Sr4In2C (I41/amd) was studied in BLYP (remark: doubtful: it includes the strain energy of another functional's geometry), where its ΔHf equals -0.3 eV atom⁻¹.
Within PBEsol, FePt₃ (I4/mmm) is found to have a ΔHf of -0.2 eV atom⁻¹. As measured, FePt3 (Pm-3m) has a formation enthalpy of -82.6 kJ/mol (give or take 0.024).
Within HSE06, AlBiO₃ (C2/m) (biaxially strained by -2% in the (001) plane) is found to have a calculated direct band gap of 3.842 eV and a median optical transition energy E_med of 7.738 eV.
Li₃AsSSe₃ (Cm) (Cm chemical order, 50% hetero-pairs) was studied in SCAN, where its calculated band gap Eg equals 1.8 eV.
Within PET-OMat-S (machine-learned potential), CsMnCl₃ (Pm3̄m) (biaxially strained by +1.5% in the (001) plane) is found to have a strain energy of 1.975 meV per atom and an average in-plane normal stress (+ tensile, − compressive) of 0.749 GPa.
Within evGW0@r2SCAN, ScB2N3 (P63/m) (on the lattice of AlB2N3) is found to have a calculated band gap Eg of 3.2 eV.
Ni2AgSn6 (C2/m) was studied in PBEsol, where its volume per atom equals 21 Å3/atom.
TlInCuCl₂Br₂ (I4mm) was studied in PET-MAD-S 1.6 (machine-learned potential) (remark: doubtful: it relaxed to a cell whose proportions differ from the given one's by over 8%), where its energy relative to the Cmcm ordering equals -2.384 meV per atom.